DFT results

| formula | space group | system | functional | remark | result | observed |
|---|---|---|---|---|---|---|
| BaAsSe₃ | P2₁/c, No. 14 | point defect Cl_Se, at (0.13, 0.19, 0.95) on a 4e lattice site | DD-RSH-CAM | further charges may be stable | (+/−) transition level above the valence band 1.44 eV; (+/−) transition level below the conduction band 1.42 eV | - |
| LaAlO₃ | Cmcm, No. 63 | point defect Mg_Al, 4c site (0, 0.41, 0.25), most favorable growth conditions for this defect | r2SCAN with HSE06 band edges | further charges may be stable | ΔEf(q = +1) with the Fermi energy at the VBM 2.05 eV; ΔEf(q = 0) with the Fermi energy at the VBM 2.01 eV; ΔEf(q = -1) with the Fermi energy at the VBM 3.30 eV | - |
| NiPt₂O₆ | P3̄1m, No. 162 | - | DFT (r2SCAN) | - | nickel site moment 1.75 Bohr magnetons; platinum site moment 0.25 Bohr magnetons; oxygen site moment 0.26 Bohr magnetons | - |
| 4H-SnS₂ | P6₃mc, No. 186 | point defect S_Sn | hybrid DFT (HSE06) | further charges may be stable | (+/0) donor level above the valence band 0.25 eV; (+/0) donor level below the conduction band 1.90 eV | - |
| β-Ga₂O₃ | - | diffusion of the Mg_Ga-v_Ga complex, q = -4 | RPA+ on r2SCAN's orbitals | The guest and the vacancy have formal charges of one sign, so they may repel, and be kept together only by the definition; this method missed its lab check | migration energy barrier in the [0 1 0] direction 1.94 eV | - |
| Y3ScO6 | Ia-3 | interstitial Sc | r2SCAN with HSE06 band edges | - | no. of unpaired electrons for defect charge +3 0.00; no. of unpaired electrons for defect charge +2 1; no. of unpaired electrons for defect charge +1 0.00; no. of unpaired electrons for defect charge -1 4; no. of unpaired electrons for defect charge -2 3; no. of unpaired electrons for defect charge -3 2 | - |
| stannite Cu₂CdSnS₄ | I4̄2m, No. 121 | point defect Eu_Cd, growth conditions most conducive to defect formation | r2SCAN with HSE06 band edges | - | ΔEf(q = 0) with the Fermi energy at the VBM 1.08 eV | - |
| ZrSiO₄ | I4₁/amd, No. 141 | point defect Siᵢ | DD-RSH-CAM | further charges may be stable | (2−/4−) transition level above the valence band 7.07 eV; (2−/4−) transition level below the conduction band 0.95 eV | - |
| Ni₂Mn₃O₈ | C2/m, No. 12 | (100) surface plane, top layer Ni, then 4 O, from the bulk band edges | r2SCAN+U | - | ionisation energy 5.84 eV | - |
| Sr₅Nb₄O₁₅ | P3̄c1, No. 165 | vacancy-mediated strontium self-diffusion, ion charge: 2, path: the easiest that leads in all three directions | r2SCAN on a learned potential's paths | - | energy barrier for 3D migration 4.08 eV | - |
| TiSi2O6 | Pbca | neutral O vacancy, site 8c at 0.17 0.23 0.71, O-rich | DFT (r2SCAN) | - | unrelaxed defect formation energy 6.58 eV; net magnetic moment change Δμ 0.0 Bohr magnetons | - |
| NbAu₂ | P6/mmm, No. 191 | (101̄1) surface plane, top layer Au, then Nb | DFT (r2SCAN) | - | WF 4.71 eV | - |
| Sn₂SiS₄ | P2₁/c, No. 14 | (110) surface plane, top layer Sn, then S | r2SCAN+rVV10 | - | surface formation energy 0.21 J/m2 | - |
| M-type GdTaO₄ | - | - | DFT (r2SCAN) | - | net magnetization 0.00 Bohr magnetons per atom | saturation moment per atom 1.147 μB (powder, saturating magnetisation at 2 K and 9 T) |
| MgZn₇O₈ | Cm, No. 8 | point defect Hᵢ | hybrid DFT (HSE06) | - | (+/0) donor level above the valence band 2.77 eV; (+/0) donor level below the conduction band 0.04 eV | - |
| Sr₇In₃O₂ | Cmmm, No. 65 | (001) surface plane, top layer Sr₅O₂, then Sr₂In₃ | DFT (r2SCAN) | - | WF 2.79 eV | - |
| Sr3TeS2 | Immm | Sr vacancy, site 4i at 0 0 0.32 | r2SCAN+rVV10 with HSE06 band edges | further charges may be stable | (−/2−) double acceptor level above the valence band 0.93 eV; (−/2−) double acceptor level below the conduction band 1.72 eV | - |
| ScCrC2 | P63/mmc | (10-10) surface, ending in Cr (out of CrC2) over 2 C (out of CrC2) and 2 Sc | DFT (r2SCAN) | - | WF 3.18 eV | - |
| LaNiBN | P4/nmm | (110) surface, ending in half a plane of Ni over LaBN | DFT (r2SCAN) | - | WF 2.75 eV | - |
| Bi₂Mg₄O₉ | P3̄c1, No. 165 | point defect Gd_Bi | r2SCAN with HSE06 band edges | further charges may be stable | unpaired electron count excluding 4f shells at charge 0 2; unpaired electron count excluding 4f shells at charge -1 1; unpaired electron count excluding 4f shells at charge -2 0.00 | - |
| KNd₂CuS₄ | Cmcm, No. 63 | (130) surface plane, top layer half a plane of Cu, then K | DFT (r2SCAN) | - | Cu surface-atom displacement along the outward normal, referenced to the slab center -0.61 Å | - |
| MgAu2F8 | P21/c | S on F's site, site 4e at 0.43 0.7 0.28 | r2SCAN with HSE06 band edges | - | 0–0 transition energy for hole capture starting from charge state -1 3.58 eV; Franck–Condon shift for hole capture at charge -1 0.86 eV; mean phonon energy ħω for hole capture at q = -1 32 meV; lower limit of the Huang-Rhys parameter for hole capture at q = -1 26.7; classical nonradiative hole-trapping barrier (defect charge -1 before capture) 2.15 eV; PL peak position for radiative hole capture by the -1 charge state 2.72 eV | - |
| quartz-type GaAsO₄ | - | point defect Gaᵢ | r2SCAN with HSE06 band edges | further charges may be stable | (3+/2+) triple donor level above the valence band 3.02 eV; (3+/2+) triple donor level below the conduction band 2.39 eV; (2+/+) double donor level above the valence band 3.14 eV; (2+/+) double donor level below the conduction band 2.27 eV; (+/0) donor level above the valence band 5.25 eV; (+/0) donor level below the conduction band 0.16 eV | - |
| 3R β-CuSCN | - | point defect Cl_S, equilibrated with the crystal's decomposition phases | r2SCAN with HSE06 band edges | - | defect formation energy at mid-gap 0.18 eV | - |
| CuAlTeS | Cc, No. 9 | (010) surface plane, top layer Cu, then TeS, from the bulk band edges | hybrid DFT (HSE06) | - | ionisation energy 5.91 eV | - |
| Cu2FeSnSe4 | I-42m | (101) surface, ending in Sn over Se, from the bulk band edges | hybrid DFT (HSE06) | - | ionisation energy 5.12 eV | - |
| AlVO₄ | C2/m, No. 12 | - | r2SCAN with HSE06 band edges | only lower bounds | p-type doping limit above the VBM 1.94 eV; EC − EF at the n-type dopability limit 0.00 eV | - |
| BaNd₂NiO₅ | Immm, No. 71 | (011) surface plane, top layer half a plane of Ba, then O | r2SCAN+U | 4f moments left out | m_loc of the uppermost Ni sites 1.60 Bohr magnetons | - |
| BaSn(PO4)2 | C2/m | interstitial H | r2SCAN with HSE06 band edges | - | (+/−) transition level above the valence band 4.54 eV; (+/−) transition level below the conduction band 1.40 eV | - |
| Ag₂Al₂Te₃Se | C2, No. 5 | point defect F_Se, growth conditions most conducive to defect formation | r2SCAN+rVV10 with HSE06 band edges | - | ΔEf(q = +1) with the Fermi energy at the VBM 1.18 eV; ΔEf(q = 0) with the Fermi energy at the VBM 2.65 eV; ΔEf(q = -1) with the Fermi energy at the VBM 3.20 eV | - |
| AuAsO₄ | Cc, No. 9 | - | hybrid DFT (HSE06) | - | calculated monolayer energy gap 3.64 eV | - |
| CaLa₅Te₆ | C2/m, No. 12 | (001) surface plane, top layer half a plane of CaLa₂, then 3 Te | r2SCAN+rVV10 | - | La surface-atom displacement along the outward normal, referenced to the slab center -0.48 Å; Ca surface-atom displacement along the outward normal, referenced to the slab center -0.39 Å | - |